Calculated properties

Compound, Symmetry, Case, Functional, Remark, Result, measured
Hf3Cr2In3, Immm, FM state, optB88-vdW, -, N(E) within ~0.4 eV of EF 0.889 states/eV per atom; DOS spin polarization near EF -17.96 %; largest single-site spin moment (m_max) 2.041 Bohr magnetons, -
Zr5In2Pb, I4/mmm, -, r2SCAN meta-GGA, -, density 8.246 g/cm3; avg. NN distance rNN 3.141 Å; cell parameter a 4.480 Å; length of lattice vector c 17.91 Å; ⟨d⟩ from the Pb site to its 12 NNs 3.187 Å, -
PdIn3Bi3, I4mm, -, DFT-LDA, doubtful, N(E) within ~0.2 eV of EF 0.459 states/eV per atom, -
MoCr3Al2C2, P3m1, "biaxial ε∥ = -0.5%, (10-10) plane", HSE06 hybrid DFT, -, mean atomic volume 11.2 Å^3/atom, -
Co2NiSn, P4/mmm, -, HSE06 hybrid DFT, doubtful: it relaxed to a cell whose proportions differ from the given one's by over 8%, total magnetic moment per atom 0.92 μB per atom, -
NbPt3, Pm-3m, -, PET-OMat-S (machine-learned potential), -, formation energy from the elements -0.53 eV per atom, -
W2MoCrN4, P-62m, -, HSE06 hybrid DFT, doubtful, total magnetic moment per atom 0.26 μB per atom, -
BaSr3Au4Sn4, C2/m, -, WC, doubtful: it includes the strain energy of another functional's geometry, formation energy from the elements -0.72 eV per atom, -
SrCoIn, Pnma, -, DFT-LDA, -, N(E) within ~0.4 eV of EF 0.995 states/eV per atom, -
C5H12Cl2N4OZn, P-1, -, r2SCAN+D3(BJ), doubtful, hole effective mass (harmonic mean over directions) 4.835 m_e, -
TlGaF6, R-3, -, vdW-DF-cx, -, "C33 74.21 GPa; C44 39.94 GPa; Poisson's ratio νH in the Hill approximation 0.260; aggregate compressional wave velocity VP 3.512 km/s; speed of sound (shear waves, polycrystal) 2.001 km/s; Debye temperature derived from elastic moduli 278.6 K", -
ordered RuSi0.5Ge0.5, P2_1, -, HSE06 hybrid DFT, -, theoretical minimum direct band gap 0.772 eV, "RuSi0.5Ge0.5 (alloy, P213): band gap = 0.2 eV (electrical transport)"
COS, R3m, -, DD-r2SCANH, -, theoretical minimum direct band gap 8.830 eV, -
Ga2Sn4BiAs, P1, -, HSE06 hybrid DFT, -, N(E) within ~0.4 eV of EF 0.102 states/eV per atom, -
LaPd4Ga, Cmmm, -, r2SCAN+rVV10, -, N(E) within ~0.2 eV of EF 0.294 states/eV per atom, -
SrLiSn, P-6m2, -, DFT-LDA, -, N(E) within ~0.2 eV of EF 0.241 states/eV per atom, -
YTeS, Cm, -, HSE06 hybrid DFT, -, mean distance between the Te site and its first-shell neighbors 2.976 Å, -
SrPtCuGa2, P4/nmm, -, HSE06 hybrid DFT, -, theoretical bandgap 0.00 eV, -
Li10SiP2S12, P4_2mc, -, DFT (PBEsol), -, mean atomic volume 18.6 Å^3/atom, -
WNb3S7Te, Pm, "biaxial ε∥ = +1.2%, (001) plane", vdW-DF-C09, -, N(E) within ~0.4 eV of EF 0.604 states/eV per atom, -
KBaBi, F-43m, -, DFT (PBEsol), -, average electron effective mass 0.18 m_e, -
ilmenite-type CaSnO3, -, "biaxially strained by -4.5% in the (0001) plane, cell otherwise fixed", PBEsol+D3(BJ), -, average electron effective mass 0.39 m_e, -
Rb2Si3Te5, C2/m, -, r2SCAN meta-GGA, -, mean distance between the Si site and its first-shell neighbors 2.770 Å, -
LiHg2InS4, Pmn21, -, r2SCAN meta-GGA, -, hole effective mass (harmonic mean over directions) 0.466 m_e, -
YbFe2Ge2, I4/mmm, spins alternating (001) planes, r2SCAN meta-GGA, -, mean atomic volume 16.5 Å^3/atom, -
Mg4Hf4Cu3AgZn4, P-43m, -, DFT (PBEsol), -, formation energy from the elements -0.15 eV per atom, -
IrAsO2F6, Cmmm, -, r2SCAN+D3(BJ), -, largest single-site spin moment (m_max) 1.270 Bohr magnetons, -
Gd2S3-type Y2O3, Pnma, -0.8% biaxial strain in the (001) plane, r2SCAN meta-GGA, -, average electron effective mass 0.65 m_e, -
CsOsF6, R-3m, -, r2SCAN meta-GGA, -, bulk modulus B0 18 GPa, -
In2SnGeSe4, P2/m, -, SOGGA, -, N(E) within ~0.2 eV of EF 0.443 states/eV per atom, -
HfTaSnTe6, P3m1, "+3% uniaxial strain along [1-100], other dimensions held", r2SCAN+D3(BJ), -, theoretical bandgap 0.00 eV, -
Ba2GaVO6, Fm-3m, -, mTASK, -, average electron effective mass 1.90 m_e, -